First-principles data

Within hybrid DFT (HSE06), As2 Li4 Zn1 in #166 is found to have a calculated minimum direct band gap of 2.184 eV.
Within DFT (r2SCAN), Ag1 B1 Ti1 in #63 ((100) in-plane biaxial strain of +2.4%, no out-of-plane cell relaxation) is found to have a calculated band gap of 0.00 eV.
Within PET-MAD-S 1.6 (machine-learned potential), ordered K0.5Li0.5BeAs in #164 is found to have a ΔEf of -0.55 eV per atom.
Within hybrid DFT (HSE06), Cu1 O1 Pd1 Sb1 in #129 (lattice fixed to that of PdCuAsO) (remark: without LO-TO splitting) is found to have a highest Γ-point phonon frequency of 545 cm^-1.
AlIn3Te4 in I422 was studied in DFT (r2SCAN), where its ΔEf equals -0.23 eV per atom.
Within DFT-PBEsol, ordered HgSe0.75S0.25 in #38 (ε_[010] = -1.5%, uniaxial) is found to have a mean atomic volume of 29.3 Å³/atom.
Within optB86b-vdW, Sb2 Se2 Te1 in #160 (ε_[0001] = -3%, uniaxial) is found to have a strain energy Es of 2.950 meV per atom and a uniaxial stress σ (positive in tension) of -1.094 GPa.
Within PBEsol+SOC, Ga1 Li1 Mn2 O4 in #121 (remark: not the ground state) is found to have a largest local spin magnetic moment μ_spin of 4.358 μB and a largest single-atom μ_orb (magnitude) of 0.001 μB.
Within r²SCANh, Li3BrICl in Cc is found to have a calculated band gap of 5.65 eV.
Within hybrid DFT (HSE06), Mo3 S1 Te5 in #156 (remark: doubtful: it includes the strain energy of another functional's geometry) is found to have a ΔEf of -0.18 eV per atom.
ordered In0.5GaAl0.5O3 in #148 (2.5 GPa) was studied in DFT (r2SCAN) (remark: without LO-TO splitting), where its highest Γ-point phonon frequency equals 713 cm^-1.
GaAl3N2P2 in Pm (+4.5% uniaxial strain along [001]) was studied in DFT (r2SCAN), where its mean atomic volume equals 15.2 Å³/atom.
Cs2 O3 Pb2 in #199 was studied in DFT-PBEsol, where its maximum zone-centre phonon frequency ω_max of the modelled cell equals 574.5 cm^-1.
Within DFT-PBEsol, ZrAuGa in F-43m (remark: doubtful) is found to have a static εr of 25.1.
Bi1 H1 Te1 in #2 was studied in r²SCAN+rVV10 (remark: without LO-TO splitting), where its highest Γ-point phonon frequency equals 4311 cm^-1.
Measurements on LaNbO4 (C2/c) find a band gap of 4.35 eV (monoclinic fergusonite, powder, UV-vis diffuse reflectance). Within r²SCANh, fergusonite LaNbO4 in #15 is found to have a calculated minimum direct band gap of 5.241 eV.
H1 K1 Rb2 Te1 in #123 was studied in DFT (r2SCAN), where its mean atomic volume equals 33.8 Å³/atom.
Ti2VCu in P42/mmc was studied in DFT-PBEsol, where its mean atomic volume equals 14.0 Å³/atom.
Within MS-PBEl, C2 Si1 Ti1 in #186 is found to have a hole effective mass mh* harmonically averaged over directions of 0.667 m_0.
Sc2S2Te in P-3m1 was studied in DFT (LDA), where its hole effective mass mh* harmonically averaged over directions equals 0.276 m_0.
Ga2Al2N3As in P3m1 (at 5 GPa) was studied in PET-MAD-S 1.6 (machine-learned potential) (remark: without LO-TO splitting), where its highest Γ-point phonon frequency equals 725 cm^-1.
Within rigid-ion Morse (force field), ordered Mg0.75Zn0.25O in #187 (3 GPa) is found to have a mean atomic volume of 10.9 Å³/atom.
IrTiCu6 in P4/mmm was studied in DFT-PBEsol, where its calculated band gap equals 0.00 eV.
Within DFT-PBEsol, C1 Hf1 Si1 Sn1 in #160 (remark: without LO-TO splitting) is found to have a highest Γ-point phonon frequency of 854 cm^-1.